Calculations on Ga2Al3P4As in Imm2, No. 44 ((010) in-plane biaxial strain of +2.4%) with DFT (LDA) yield a mean atomic volume of 21.1 Å³ per atom.
Calculations on chalcopyrite ZnGeSb2 ((001) in-plane biaxial strain of +1.5%) with revPBE0 yield a mean atomic volume of 29.3 Å³ per atom.
Calculations on wurtzite boron nitride ((11-20) in-plane biaxial strain of +0.5%) with PET-OMat-S (machine-learned potential) yield a mean atomic volume of 6.0 Å³ per atom. Experimentally, unstrained BN (F-43m) has a volume of 5.91 Å³/atom (diffraction).
Calculations on Be2SnGeP4 in I-4 with hybrid DFT (HSE06) yield a mean atomic volume of 18.5 Å³ per atom.
Calculations on Nb2Fe in P-3m1, No. 164 with hybrid DFT (HSE06) (remark: doubtful: a missing or small moment may come from starting with too little spin, or none) yield a mean atomic volume of 15.2 Å³ per atom.
Calculations on SrAgBi in I41md (at 1 GPa) with DFT (r2SCAN) yield a mean atomic volume of 30.8 Å³ per atom. In the lab, SrAgBi (P63/mmc) at ambient pressure shows a volume of 29.10 Å³/atom (diffraction).
With DFT (r2SCAN), we obtain for WMo2Cr in F-43m, No. 216 ((001) in-plane biaxial strain of -2.25%) a mean atomic volume of 14.2 Å³ per atom.
Calculations on WAlO4 in Cmmm (-4.5% uniaxial strain along [001]) with DFT (r2SCAN) yield a mean atomic volume of 9.7 Å³ per atom. Experiment gives unstrained WAlO4 (C2/m) a volume of 9.78 Å³/atom (diffraction).
Calculations on Sr2Au in Pnnm, No. 58 with vdW-DF-C09 yield a mean atomic volume of 39.1 Å³ per atom.
Calculations on Li2RuIn in F-43m, No. 216 with rSCAN yield a mean atomic volume of 15.4 Å³ per atom.
Calculations on Ta2Nb3W in Cm, No. 8 with DFT-PBEsol yield a mean atomic volume of 17.2 Å³ per atom.
Calculations on K2MgHfTe4 in I-42m, No. 121 with WC yield a mean atomic volume of 33.2 Å³ per atom.
Calculations on HgAlSI in P3m1, No. 156 with PET-MAD-S 1.6+D3(BJ) (machine-learned potential) yield a mean atomic volume of 29.1 Å³ per atom.
Calculations on MgCd2S2Te in P3m1 with AM05 yield a mean atomic volume of 27.4 Å³ per atom.
Calculations on AgHg2GaSe4 in I-42m, No. 121 with PET-OMat-S+D3(BJ) (machine-learned potential) yield a mean atomic volume of 27.1 Å³ per atom.
Calculations on orthorhombic lanthanum copper oxide with hybrid DFT (HSE06) yield a mean atomic volume of 13.6 Å³ per atom. When La2CuO4 (Cmce) is measured, the volume is 13.58 Å³/atom (diffraction).
Calculations on Ba2SCl2 in P-3m1, No. 164 with r2SCAN+D3(BJ) yield a mean atomic volume of 32.3 Å³ per atom.
Calculations on Cs2PdClBr3 in Amm2 with vdW-DF3-opt1 yield a mean atomic volume of 38.2 Å³ per atom.
With PET-OMAD-S (machine-learned potential), we obtain for titanium(II) selenide (TiSe) in P63/mmc, No. 194 (uniaxial strain ε = +1% along [0001]) a mean atomic volume of 16.5 Å³ per atom. In the lab, unstrained TiSe (P63/mmc) shows a volume of 17.06 Å³/atom (diffraction).
With r2SCAN+SOC, we obtain for TiPdGe in F-43m a mean atomic volume of 17.3 Å³ per atom. Measurements on TiPdGe (P-62m) find a volume of 15.52 Å³/atom (293 K, diffraction).
With GAM, we obtain for Sc3CoAl3Si2 in P-62m, No. 189 a mean atomic volume of 15.6 Å³ per atom.
With rMS-RPBEl, we obtain for Pb5Te3SSe in Cm, No. 8 a mean atomic volume of 32.5 Å³ per atom.
With PET-MAD-S 1.6 (machine-learned potential), we obtain for MgZr3 in I4/mmm, No. 139 ((001) in-plane biaxial strain of -1.5%) a mean atomic volume of 22.7 Å³ per atom.
With r2SCAN-L, we obtain for chalcopyrite-type CuPN2 ((110) in-plane biaxial strain of -0.8%) a mean atomic volume of 9.6 Å³ per atom.